Within BLYP, YAG (Y3Al5O12) (space group Ia-3d) (remark: of the electrons alone, at long wavelengths) is found to have a refractive index of 1.88 and a birefringence of 0.000. Experimentally, Y3Al5O12 (Ia-3d) has a refractive index of 1.833 (garnet, single crystal, at 589 nm, synthetic).
Within revTPSS, olivine-type beryllium aluminium oxide is found to have an isotropic shear modulus of 152 GPa, an isotropic Young's modulus of 372 GPa, an isotropic Poisson's ratio of 0.221, an elastic constant C11 of 418 GPa, an elastic constant C12 of 120 GPa and an elastic constant C13 of 105 GPa. In experiments on it, the shear modulus is 160 GPa (chrysoberyl, single crystal, 298 K, isotropic average), the Young's modulus is 446 GPa and the Poisson's ratio is 0.3.
Within B3LYP, spinel sodium wolframate is found to have a volume of 13.9 Å³/atom. Experimentally, Na2WO4 (Fd-3m) has a volume of 13.59 Å³/atom (298 K, diffraction).
Within GGA-PBEsol, cubic GaMo₄S₈ (space group #216) is found to have a net magnetic moment of 0.08 μB/atom.
Within LAK, CsCl-type caesium iodide is found to have a bulk modulus of 15 GPa. Experimentally, it has a bulk modulus of 12.4 GPa (298 K, adiabatic).
Mg2Si (space group Fm-3m) was studied in AM05, where its elastic constant C33 equals 118 GPa, its elastic constant C44 equals 46.3 GPa and its elastic constant C66 equals 46.3 GPa. As measured, Mg2Si (Fm-3m) has a C44 of 46.4 GPa (sound velocities).
Within revPBE, rhombohedral tetraboron carbide (space group #166) is found to have a longitudinal speed of sound of 13.6 km/s, a transverse speed of sound of 8.46 km/s and a Debye temperature of 1412 K. When B4C (R-3m) is measured, the longitudinal speed of sound is 14040 m/s (ceramic, ultrasonic), the transverse speed of sound is 8900 m/s (300 K) and the Debye temperature is 1480 K (polycrystal, from elastic constants, ultrasonic pulse-echo overlap).
Within GGA-PBEsol, orthorhombic CsSnI₃ (caesium tin iodide) (space group #62) (remark: it relaxed far from the starting structure) is found to have a calculated least direct gap of 0.56 eV.
Within GGA-PBEsol, CsGdCdSe3 (space group Cmcm) is found to have a volume of 31.0 Å³/atom. Experimentally, CsGdCdSe3 (Cmcm) has a volume of 31.48 Å³/atom (153 K, diffraction).
Within r²SCAN+D4, HgF (space group I4/mmm) is found to have a lattice constant a of 3.636 Å and a lattice constant c of 10.986 Å. Experiment gives HgF (I4/mmm) a = 3.66, c = 10.9 Å (diffraction).
orthorhombic YNiC₂ (space group #38) was studied in vdW-DF-cx, where its lattice constant a equals 3.557 Å, its lattice constant b equals 4.491 Å and its lattice constant c equals 5.963 Å. In the lab, it shows a = 3.573, b = 4.508, c = 6.035 Å (orthorhombic CeNiC2-type, Amm2 setting, powder XRD, on the paper's own axes).
η-TiNi3 (space group P63/mmc) was studied in r²SCAN, where its volume equals 11.5 Å³/atom. In experiments on TiNi3 (P63/mmc), the volume is 11.67 Å³/atom (diffraction).
BaPd(IO3)4 (space group P1) was studied in vdW-DF3-opt2, where its lattice constant a equals 5.688 Å, its lattice constant b equals 7.265 Å, its lattice constant c equals 7.966 Å, its cell angle α equals 105.66 degrees, its cell angle β equals 93.28 degrees and its cell angle γ equals 112.77 degrees.
Within BLYP, rock-salt rubidium chloride (space group #225) is found to have a static dielectric constant of 5.9. When it is measured, the static permittivity is 4.92 (NaCl type).
cubic NaH (sodium hydride) (space group #225) was studied in HSE06+D3, where its lattice constant a equals 4.655 Å. Experiment gives it a = 4.89 Å (rock salt).
Within vdW-DF-cx, hcp elemental thallium is found to have a bulk modulus of 36 GPa. Experimentally, it has a bulk modulus of 35.9 GPa (300 K).
PrNi (space group Cmcm) was studied in rev-vdW-DF2, where its formation energy equals -0.33 eV/atom. Measurements on it find a formation enthalpy of -56.2 kJ/mol (CrB type).
Ba5Ta4O15 (space group P-3m1) was studied in r²SCAN+D3 (remark: of the electrons alone, at long wavelengths), where its refractive index equals 2.10 and its birefringence equals 0.110.
hexagonal YbAgGe (space group #189) was studied in r²SCAN+rVV10, where its lattice constant a equals 7.060 Å and its lattice constant c equals 4.220 Å. In experiments on it, a = 7.05, c = 4.14 Å (hexagonal ZrNiAl-type, 300 K, diffraction).
Nb3Se5Cl7 (space group P21/m) was studied in r²SCAN-L, where its calculated least direct gap equals 1.23 eV. As measured, Nb3Se5Cl7 (P21/m) has a band gap of 1.49 eV (monoclinic, 300 K).
Within PBE0, orthorhombic CeRhAs (space group #62) is found to have a calculated band gap of 0.00 eV.
Within vdW-DF3-opt2, pyrophanite (manganese metatitanate) (space group #148) is found to have a volume of 10.6 Å³/atom. Experimentally, MnTiO3 (R-3) has a volume of 10.89 Å³/atom (diffraction).
Within r²SCAN+D4, Be3Mn4Si3O12S (space group P-43n) (remark: in its own antiferromagnetic order) is found to have a net magnetic moment of 0.00 μB/atom.
Within RPBE, BaYb2CuO5 (space group Pnma) is found to have a volume of 14.3 Å³/atom. Measurements on BaYb2CuO5 (Pnma) find a volume of 13.28 Å³/atom (diffraction).
Within HSEsol, chalcopyrite CuGaS2 (space group I-42d) is found to have an isotropic shear modulus of 39.4 GPa, an isotropic Young's modulus of 103 GPa, an isotropic Poisson's ratio of 0.307, an elastic constant C11 of 120 GPa, an elastic constant C12 of 71.0 GPa and an elastic constant C13 of 73.3 GPa.
Within GGA-PBE, BiMg2VO6 (space group Pnma) (remark: of the electrons alone, at long wavelengths) is found to have a refractive index of 1.99 and a birefringence of 0.168.
Within r²SCAN, orthorhombic YNiGe₃ (space group #65) is found to have a formation energy of -0.61 eV/atom.
Within OFR2, hexagonal chromium(I) hydride is found to have a lattice constant a of 2.646 Å and a lattice constant c of 4.305 Å. As measured, CrH (P63/mmc) has a = 2.727 Å (hcp).
Within r²SCANh, tetragonal Eu₂ZnGe₂OS₆ (space group #113) is found to have a calculated least direct gap of 1.22 eV. As measured, it has a band gap of 2.35 eV (powder, diffuse reflectance).
Bi2Fe4O9 (space group Pbam) was studied in BEEF-vdW, where its spin moment of Fe equals 3.65 μB and its spin moment of O equals 0.19 μB. When it is measured, the ordered moment is 3.73 μB (single crystal, for Fe, 15 K, single-crystal neutron diffraction).
beta-dimolybdenum nitride was studied in LAK, where its net magnetic moment equals 0.00 μB/atom.
cubic Bi₁₂GeO₂₀ (space group #197) was studied in vdW-DF-cx, where its lattice constant a equals 10.113 Å. Experimentally, it has a = 10.14 Å (single crystal).